Simulation summary

Formula; Space group; Case; Method; Remark; Highest optical phonon frequency at Γ [cm-1]; experiment
RuRhNi; I4mm; -; PET-OMat-S (machine-learned potential); without LO-TO splitting; 252; -
elemental tin; P63/mmc; -; PBE; without LO-TO splitting; 179; Sn (β-Sn, I41/amd): highest zone-centre phonon = 126.6 cm⁻¹ (Γ5 mode, zero-pressure value of fit to pressure data, Raman spectroscopy)
BaSnO2; P4mm; -; r²SCAN+rVV10; without LO-TO splitting; 357; -
InGaSe2; R3m; at 4 GPa; rVV10; without LO-TO splitting; 268; -
Sb2STe2; R3m; -; LDA; without LO-TO splitting; 208; -
wurtzite InN; P63mc; -0.75% biaxial strain in the (0001) plane; PET-OMat-S+D3(BJ) (machine-learned potential); without LO-TO splitting; 559; InN (F-43m): highest zone-centre phonon = 457 cm⁻¹ (film, Raman scattering)
zinc-blende GaN; F-43m; -; r²SCAN; without LO-TO splitting; 548; highest zone-centre phonon = 552 cm⁻¹
cadmium(II) chloride; R-3m; -; rev-vdW-DF2; without LO-TO splitting; 224; -
ScInN2; P4/mmm; +2% axial strain in the [001] direction; PBE; without LO-TO splitting; 472; -
Hf2SSe3; P3m1; under biaxial strain of -0.5% in the (0001) plane; PBE+D3(BJ); without LO-TO splitting; 304; -
tetranickel nitride; R-3m; -; SevenNet-0 (machine-learned potential); without LO-TO splitting; 452; -
Ge2ZrNbO6; Pmm2; -; PBEsol; without LO-TO splitting; 731; -
NbS2; -; sheet, +3% biaxial strain in its plane; PBEsol; without LO-TO splitting; 372; -
zinc-blende AlAs; F-43m; +2.25% biaxial strain in the (001) plane, other dimensions held; PBEsol; without LO-TO splitting; 336; unstrained AlAs (zinc blende, F-43m): highest zone-centre phonon = 363 cm⁻¹ (Raman)
Fe6GaBi; P-6m2; -; SevenNet-0 (machine-learned potential); without LO-TO splitting; 278; -
anduoite (ruthenium diarsenide); -; +1.5% axial strain in the [010] direction; r²SCAN; without LO-TO splitting; 296; -
MoNi; P4/mmm; -; MACE-MPA-0 (machine-learned potential); without LO-TO splitting; 202; -
Cr3Pb; Pm-3n; -; LDA; "doubtful; without LO-TO splitting"; 275; -
C; -; sheet, +2% uniaxial strain in its plane, at right angles to a shortest lattice vector; PET-MAD-S 1.6 (machine-learned potential); without LO-TO splitting; 1358; -
TiSiC2; P63mc; -3% uniaxial strain along [0001]; PBE; without LO-TO splitting; 815; -
KLaHf2O6; P4/mmm; at 3 GPa; PBEsol+D3(BJ)-ATM; without LO-TO splitting; 811; -
MgHg3O4; Amm2; -; MACE-MPA-0 (machine-learned potential); without LO-TO splitting; 502; -
tetragonal LaC2; I4/mmm; at 8 GPa; SevenNet-0 (machine-learned potential); without LO-TO splitting; 1673; -
YScN2; P4/mmm; -; LDA; without LO-TO splitting; 537; -